Formula & Space group & Case & Functional & Remark & Result & observed \\
\hline
GeBiSbSe4 & No. 119 & - & MACE-MPA-0 (machine-learned potential) & without LO-TO splitting & top zone-centre optical mode 138 cm^-1 & - \\
BaAg2SnSe4 & No. 23 & - & DFT (PBE) & - & volume per atom 29.6 Å³/atom & volume 27.81 Å³/atom (298 K, diffraction) \\
MgGeSb2 & No. 166 & - & hybrid DFT (HSE06) & - & calculated bandgap 0.00 eV & - \\
Cd3Zn4O7 & Imm2 & - & DFT (r2SCAN) & - & enthalpy of formation -1.43 eV atom⁻¹ & - \\
CuAl3 & No. 123 & - & SCAN & - & electronic density of states near the Fermi level (within about 0.2 eV) 0.293 states/eV per atom; average Fermi velocity 11.32 10⁵ m/s & - \\
Sc4InN5 & No. 12 & - & DFT (PBEsol) & - & enthalpy of formation -1.62 eV atom⁻¹ & - \\
Cd3SeTe2 & No. 44 & -1.5% biaxial strain in the (010) plane & DFT (PBEsol) & - & volume per atom 31.3 Å³/atom & - \\
Ta2Si2CGe3 & Cmm2 & - & DFT (PBE) & - & electronic density of states near the Fermi level (within about 0.4 eV) 0.453 states/eV per atom & - \\
Cd7HgS8 & No. 8 & -1% biaxial strain in the (010) plane & Stillinger-Weber (force field) & - & volume per atom 24.5 Å³/atom & - \\
Ag2GaAlO4 & No. 187 & +1.6% biaxial strain in the (10-10) plane & DFT (PBE) & - & lattice constant c 25.29 Å; ρ 6.402 g/cc; average distance from each atom to its closest neighbor 2.020 Å; shortest bond length from Ag to its first coordination sphere 2.154 Å; maximum first-shell bond length around silver 2.160 Å; strain perpendicular to the (10-10) plane -0.911 % & - \\
Ge3Si & No. 115 & - & GFN1-xTB (tight binding) & - & Hill-averaged shear modulus G_H 36.68 GPa; Hill Young's modulus E_H 94.19 GPa; second-order elastic constant C11 126.8 GPa; second-order elastic constant C12 38.05 GPa; second-order elastic constant C13 54.05 GPa; second-order elastic constant C33 107.6 GPa & - \\
HfSiC2 & No. 156 & +0.75% shear strain between [1-100] and [0001] & DFT (PBE) & - & lowest ω_opt(Γ) (< 0 if imaginary) 29.30 cm^-1 & - \\